{"compound": "TiNiPt2Ga2", "space_group": "Amm2", "method": "SOGGA", "remark": "doubtful: it includes the strain energy of another functional's geometry", "ΔHf [eV/atom]": -0.61}
{"compound": "AlScO₃", "space_group": "Pm3̄m", "method": "GGA-PBEsol", "maximum zone-centre phonon frequency ω_max of the modelled cell [cm^-1]": 880.1, "Poisson's ratio (Voigt–Reuss–Hill average)": 0.235, "polycrystalline longitudinal sound velocity [km s⁻¹]": 9.750, "shear sound speed (polycrystalline) [km s⁻¹]": 5.735, "Debye characteristic temperature from elastic data [K]": 896.0, "experimental value": "AlScO3 (Pnma): longitudinal speed of sound 9.25 km/s (polycrystal, bulk density 4.15 g/cm3); AlScO3 (perovskite, Pnma): transverse speed of sound 5.72 km/s (isotropic aggregate value)"}
{"compound": "HfTaCr4", "space_group": "F-43m", "method": "MACE-MPA-0 (machine-learned potential)", "Hill shear modulus [GPa]": 71.85, "Young's modulus E in the Hill approximation [GPa]": 192.9, "elastic stiffness coefficient c11 [GPa]": 282.2, "elastic stiffness coefficient c12 [GPa]": 165.4, "elastic stiffness coefficient c44 [GPa]": 82.50, "maximum zone-centre phonon frequency ω_max of the modelled cell [cm^-1]": 287.9}
{"compound": "Ag₄Si₂TeSSe₄", "space_group": "Pmc2₁", "system": "2:2 superlattice", "method": "mBEEF", "median optical excitation energy [eV]": 4.866}
{"compound": "zinc-blende GeC", "space_group": "F4̄3m", "method": "HSE", "V/N [Å³/atom]": 11.9}
{"compound": "Co₂Ru₂MoNb", "space_group": "P3̄m1", "system": "2:2 superlattice", "method": "MACE-MPA-0 (machine-learned potential)", "V/N [Å³/atom]": 13.7}
{"compound": "SnCsClBr₂", "space_group": "Amm2", "method": "r²SCAN", "remark": "doubtful: it includes the strain energy of another functional's geometry", "ΔHf [eV/atom]": -1.53}
{"compound": "hexagonal MgB₂", "method": "r²SCAN", "V/N [Å³/atom]": 9.5, "experimental value": "volume 9.68 Å³/atom (diffraction)"}
{"compound": "Cs₂CAs₂", "space_group": "C2/m", "method": "DD-r²SCANH", "calculated energy band gap [eV]": 2.89}
{"compound": "Ta3Fe2", "space_group": "I4/mmm", "method": "HSE", "calculated energy band gap [eV]": 0.00}
{"compound": "InAlAg₂Se₄", "space_group": "P2₁", "system": "2:2 superlattice", "method": "PET-OMat-S (machine-learned potential)", "ΔHf [eV/atom]": -0.45}
{"compound": "ZnAuCa", "space_group": "Pnma", "method": "SevenNet-l3i5 (machine-learned potential)", "ΔHf [eV/atom]": -0.63}
{"compound": "RuCo₃Y₂Si₄", "space_group": "P4̄m2", "method": "HSE", "calculated energy band gap [eV]": 0.00}
{"compound": "NiRhSrSb₂", "space_group": "P4/nmm", "method": "PBEsol+DMFT", "max. long-lived d moment (PM state) [μ_B]": 0.130, "largest instantaneous d-shell moment m_inst [μ_B]": 1.134, "quasiparticle mass enhancement": 1.173}
{"compound": "Ti6TeS", "space_group": "C2/m", "system": "2 + 2 superlattice", "method": "GGA-PBEsol", "ΔHf [eV/atom]": -0.64}
{"compound": "SnZr₃", "space_group": "P6₃/mmc", "method": "MACE-MPA-0 (machine-learned potential)", "V/N [Å³/atom]": 22.3, "experimental value": "SnZr3 (Pm-3n): volume 22.31 Å³/atom (diffraction)"}